| crystal | symmetry | system | theory | calculated electronic band gap [eV] | experimental value |
|---|---|---|---|---|---|
| β-YF₃ | - | - | r2SCAN | 8.68 | - |
| LaB₆ | Pm3̄m, #221 | - | optB86b-vdW | 0.00 | - |
| RbPb₂Cl₅ | P2₁/c, #14 | on the r2SCAN+rVV10 structure | CAM-B3LYP | 7.37 | band gap = 4.83 eV (monoclinic) |
| spinel HgCr₂S₄ | - | - | PBE | 0.00 | optical gap = 1.4 eV (optical absorption edge) |